Calculated properties

As measured, NaMgAs (P4/nmm) has a volume of 23.18 Å³/atom (diffraction). DFT-PBEsol predicts that NaMgAs [P4/nmm] has a volume of 22.7 A^3/atom.